Calculated properties

1. Ti2N2O in Cmc21, +1% uniaxial strain along [100]: GGA-PBE strain energy per atom 0.549 meV per atom, longitudinal stress in uniaxial tension (+) or compression (−) 1.066 GPa
2. titanium dioxide-II in Pbcn, +0.8% uniaxial strain along [001]: LAK (remark: doubtful) electron effective mass m* 2.09 m_e [measured: unstrained TiO2 (anatase, I41/amd): electron mass 1 m_e (smallest effective mass, slightly oxygen-deficient)]
3. Se (selenium) in Pm-3m, at 1 GPa: MACE-MPA-0 (machine-learned potential) cell volume per atom 23 Å³ per atom [measured: Se (P21/c) at ambient pressure: volume 29.81 Å³/atom (299 K, diffraction)]
4. Bi2As4Se6Te3, 2D sheet: DFT-LDA calculated band gap 0.6 eV
5. Ge5SnSiC5 in Pm, -0.5% uniaxial strain along [010]: GGA-PBEsol cell volume per atom 14 Å³ per atom
6. PtSi5C5Sn in P3m1: MACE-MPA-0 (machine-learned potential) formation energy per atom 0.0 eV atom⁻¹
7. Al2SeS in P-6m2: DFT-LDA calculated smallest valence-to-conduction band gap at the same k-point 2.192 eV
8. Zn4SbB3O10 in Cm, on the lattice of Cd4SbB3O10: GGA-PBE electron effective mass m* 0.95 m_e